Calculated properties

| Compound | Symmetry | Case | lab value | Theory | Volume [Å3/atom] |
|---|---|---|---|---|---|
| Pb2SeTe | R-3m | - | - | PBEsol | 30.7 |
| V3Ru3Ga2 | R3m | - | - | r2SCAN | 13.4 |
| Rb2LiCrI6 | P-3m1 | -0.75% biaxial strain in the (0001) plane | - | MACE-MPA-0 (machine-learned potential) | 39.8 |
| Pb2CdS3 | I4/mmm | +1.5% biaxial strain in the (110) plane | - | HSE06 | 25.7 |
| cesium hexafluoromanganate(IV) | P-3m1 | - | - | PBEsol | 17.6 |
| UCoGa5 | P4/mmm | - | volume 17.24 Å³/atom (diffraction) | LDA | 16.0 |
| AgPd7Al8 | Cm | - | - | PBEsol | 15.3 |
| PtTaNbTe6 | Cm | under biaxial strain of +3% in the (001) plane | - | rVV10 | 29.7 |
| SrCaAg2O4 | C2/m | - | - | SevenNet-0+D3(BJ) (machine-learned potential) | 14.4 |
| 2H-lead iodide | P-3m1 | - | volume 41.79 Å³/atom (diffraction) | rev-vdW-DF2 | 42.4 |
| CdIn4P4S | R3m | +2% biaxial strain in the (0001) plane | - | r2SCAN | 26.4 |
| Hf4Ru3Zn | P4/mmm | at 4 GPa | - | MACE-MPA-0 (machine-learned potential) | 16.9 |
| Sc3Zn4 | I4/mmm | - | - | r2SCAN | 17.9 |
| Mg5Zr4 | I4/mmm | under biaxial strain of -2% in the (110) plane | - | EAM (force field) | 21.6 |
| In3Sn4 | C2/m | - | - | PBEsol | 28.5 |
| Ga5Al2Sb7 | I-4m2 | uniaxial strain ε = -2.4% along [001] | - | r2SCAN | 28.8 |